Computed values

We ran GGA-PBE on a (100) film of SnSi (thickness: approx. 11 Å) and found that its work function is 4.30 eV.

We ran optB88-vdW on the (100) face of SrPd2Ge2 [No. 139] (6.5 Å thick film) and found that its density of states within about 0.2 eV of the Fermi level is 0.534 states/eV per atom.

We ran PBEsol+D3(BJ) on a sheet of delta-GaSe [No. 186] (3 ML) and found that its hole mass (harmonic mean over directions) is 2.545 m_e.

When the (100) face of In2AlN3 [No. 36] (5.1 Å thick film) is calculated with HSE06@PBE, the calculated band gap is 1.38 eV.

We ran PET-OMat-S (machine-learned potential) on NaLi3Ge8N12 [No. 8] and found that its volume is 11.7 Å³ per atom.

When a neutral Zn vacancy (site 3 of 5) in CdZn5S3Se3 [P3m1] (36-atom cell) is calculated with GGA-PBEsol, the net spin moment of the cell is 0.100 μB and the largest spin moment on one atom is 0.020 μB.

When Mo3WSe2Te6 [Pmm2] is calculated with PET-OMat-S (machine-learned potential) (remark: doubtful: it includes the strain energy of another functional's geometry), the energy of mixing from Mo2SeTe3 and W2SeTe3 in the Pmm2 structure is 3.917 meV/atom.

We ran GGA-PBE on the (110) surface of NiPdSi [F-43m] (5.9 Å film) and found that its surface energy is 1.22 J/m².

In the lab, Na3Sb (hexagonal, Na3As type, P63/mmc) shows a band gap of 1.1 eV (n-type). When the (0001) surface of hexagonal Na3Sb [P63/mmc] (18.9 Å film) is calculated with WC, the calculated band gap is 0.56 eV.

When the (100) face of Cd3SSeTe [No. 44] (8.9 Å thick film) is calculated with HSE, the calculated smallest direct gap is 1.973 eV.

We ran MACE-MPA-0 (machine-learned potential) on the (100) face of monoclinic CoGe (5.6 Å thick film) and found that its surface energy is 1.69 J/m².

We ran CHGNet 0.3.0+D3(BJ) (machine-learned potential) on a sheet of WMoSe4 [C2/m] (2 layers) and found that its cleavage energy is 0.54 J/m².

When Cd0.2Zn0.8Se (alloy, zincblende, F-43m) is measured, the band gap is 2.37 eV (film, 300 K, spectroscopic ellipsometry). We ran GGA-PBE on the (11-20) face of CdZn4Se5 [No. 160] (4.0 Å thick film) and found that its calculated band gap is 2.44 eV.

We ran PBE+D3(BJ) on In3GaSe3S [No. 156] and found that its lattice constant a is 3.923 Å and its lattice constant c is 16.55 Å.

When Sc_Nb (site 2 of 2) in NbSiC2 [No. 156] (1 out of 8) is calculated with GGA-PBE, the substitution energy is -0.03 eV.

When Rh3CuPd2 [No. 189] is calculated with revPBE, the density of states within about 0.4 eV of the Fermi level is 1.664 states/eV per atom, the spin polarisation near the Fermi level is -8.82 % and the largest spin moment on one atom is 0.412 μB.